Formula  Symmetry  System  lab value  Theory  Remark  top zone-centre optical mode [cm-1]
SnZnCu2S4  I-42m, no. 121  -  SnZnCu2S4 (I-4): highest zone-centre phonon 352 cm⁻¹ (single crystal, polarised Raman scattering)  r2SCAN  without LO-TO splitting  349
PtAl  P4/mmm, no. 123  -  -  PBEsol  without LO-TO splitting  227
Ge3S4Te2  P3m1, no. 156  -  -  LDA  without LO-TO splitting  383
PbSnSSe  P2/m  -  -  PBEsol  without LO-TO splitting  204
GaAlNa2Te4  I-42m, no. 121  -  -  PBEsol  without LO-TO splitting  310
HfIn2MgO6  R3, no. 146  -4.5% axial strain along [11-20] at fixed cross-section  -  SevenNet-l3i5 (machine-learned potential)  without LO-TO splitting  678
Co4Ni  Immm  +1.2% biaxial strain in the (100) plane  -  r2SCAN  without LO-TO splitting  247
Sn2CuAu2Ni  Immm, no. 71  at 16 gigapascals  -  PBEsol  without LO-TO splitting  237
Sc2BiLaO6  R3, no. 146  using the LaBiAl2O6 cell parameters  -  CAM-B3LYP+SOC  without LO-TO splitting  911
Cu2MgSiSeTe3  Cm, no. 8  +2.25% equibiaxial strain in (001), other strain components zero  -  r2SCAN  without LO-TO splitting  351
Ti2MoIr  Fm-3m  -  -  PET-OMAD-S (machine-learned potential)  without LO-TO splitting  262
MoTa4Ti  C2/m, no. 12  +1.5% axial strain in the [100] direction  -  PBEsol  without LO-TO splitting  241
CuCrTe4  P2/m, no. 10  using the CrAuTe4 cell parameters  -  r2SCAN  without LO-TO splitting  221
Ti2ZrCaO7  C2, no. 5  -  -  r2SCAN  without LO-TO splitting  862
AlIn5As6  Pmm2, no. 25  -  -  PBEsol  without LO-TO splitting  334
TiZr3O  Pm-3m, no. 221  -  -  HSEsol+SOC  without LO-TO splitting  519
chalcopyrite CdSiAs2  I-42d, no. 122  -  -  MACE-MPA-0 (machine-learned potential)  without LO-TO splitting  340
Zn2Pb2S3Se  R-3m, no. 166  -  -  r2SCAN  without LO-TO splitting  268
Cs2TeCl4Br2  I4/mmm, no. 139  -  -  HSE06  without LO-TO splitting  272
Ga2Al2Sb3As  P3m1, no. 156  -  -  PBEsol  without LO-TO splitting  349
PtAu5  Cmmm  -  -  r2SCAN  without LO-TO splitting  150
B19 RhMo  -  -  -  vdW-DF3-opt1  without LO-TO splitting  222
GeGaAsSe  P3m1, no. 156  -  -  PET-OMAD-S+D3(BJ) (machine-learned potential)  without LO-TO splitting  314
HgMn3SeTe3  P3m1  on the lattice of HgZn3SeTe3  -  PET-OMat-S (machine-learned potential)  without LO-TO splitting  227
ordered Ca0.5Sr0.5F  R-3m, no. 166  -  -  PET-MAD-S 1.6 (machine-learned potential)  without LO-TO splitting  334
ZrS2  R-3m, no. 166  at 2 gigapascals  ZrS2 (1T trigonal, P-3m1) at ambient pressure: highest zone-centre phonon 334 cm⁻¹ (300 K, micro-Raman spectroscopy)  rev-vdW-DF2  without LO-TO splitting  327
Y4PdZn  P4/mmm  -  -  HSE06  without LO-TO splitting  162
YLiSSe  R3m, no. 160  -  -  PBEsol  without LO-TO splitting  293
Ag2Rb2SeTe  P-6m2, no. 187  biaxially strained by -2% in the (10-10) plane  -  LDA  without LO-TO splitting  185
BaN2  C2/c, no. 15  -  -  PBEsol  without LO-TO splitting  1602
InCdNO  Pmc2_1, no. 26  using the ZnInNO cell parameters  -  r2SCAN  without LO-TO splitting  689
wolframite-type WMgO4  P2/c, no. 13  +2% equibiaxial strain in (001), other strain components zero  unstrained WMgO4 (wolframite, P2/c): highest zone-centre phonon 916.8 cm⁻¹ (298 K, highest Raman-active mode, Ag; infrared modes not listed, Raman spectroscopy)  HSE06  without LO-TO splitting  919